Computed values

| crystal | space group | system | method | remark | result | observed |
|---|---|---|---|---|---|---|
| chalcopyrite LiGaTe2 | - | - | DFT (PBEsol) | - | volume 29 Å³ per atom | - |
| wurtzite AlP | P6_3mc, #186 | - | DFT (PBEsol) | without LO-TO splitting | highest zone-center phonon 435 cm⁻¹ | - |
| ordered Ta0.25Nb0.75 | P4/mmm, #123 | on the lattice of TaMo3 | DFT (PBEsol) | - | density of states within about 0.2 eV of the Fermi level 1.294 states/eV per atom; mean Fermi velocity 5.230 10⁵ m/s; Drude plasma energy (mean over directions) 9.568 eV; Drude plasma energy (in the basal plane) 9.561 eV; Drude plasma energy (along c) 9.584 eV; resistivity times mean free path, ρλ (mean over directions) 3.872 10⁻¹⁶ Ω m² | - |
| NbWMoNi | F-43m | - | DFT (PBEsol) | - | density of states within about 0.2 eV of the Fermi level 1.211 states/eV per atom; mean Fermi velocity 2.638 10⁵ m/s; shear modulus (Hill average) 50.27 GPa; Young's modulus (Hill average) 141.2 GPa; elastic constant C11 270.0 GPa; elastic constant C12 235.4 GPa | - |
| potassium lanthanum telluride KLaTe2 | R-3m, #166 | - | DFT (PBEsol) | - | calculated band gap 1.5 eV | - |
| LiBeAs | P4/nmm | on the lattice of LiBeP | GW (G0W0 from PBE) | - | calculated band gap 1.7 eV | - |
| ordered AlAs0.5Sb0.5 | P-4m2, #115 | at 3 GPa | PET-OMat-S (machine-learned potential) | - | mean lattice thermal conductivity at 300 K 36.50 W/(m K); lattice thermal conductivity across the c axis at 300 K 38.39 W/(m K); lattice thermal conductivity along the c axis at 300 K 32.72 W/(m K); mean lattice thermal conductivity at 300 K with a single isotope of each element 37.08 W/(m K) | - |
| cubic Li2S | - | - | HSE06@PBE | - | calculated band gap 4.3 eV | - |
| Al3BN2P2 | P-4m2, #115 | - | DFT (r2SCAN) | - | volume 13 Å³ per atom | - |
| half-Heusler TaFeSb | F-43m, #216 | - | DFT (PBEsol) | - | density 11.66 g/cm³; mean distance to the nearest neighbour 2.550 Å; lattice constant a 5.888 Å; mean distance from the Ta site to its 4 nearest neighbours 2.550 Å | a = 5.938 Å (cubic half-Heusler, ceramic, powder XRD) |
| L10 AuCu | P4/mmm, #123 | - | PBE+SOC | - | density of states within about 0.2 eV of the Fermi level 0.283 states/eV per atom; mean Fermi velocity 9.367 10⁵ m/s | - |
| palladium magnesium fluoride PdMgF6 | R-3, #148 | - | DFT (PBEsol) | - | elastic constant C33 90.45 GPa; elastic constant C44 49.18 GPa; Poisson's ratio (Hill average) 0.173; longitudinal speed of sound in a polycrystal 4.223 km/s; transverse speed of sound in a polycrystal 2.657 km/s; elastic Debye temperature 379.5 K | - |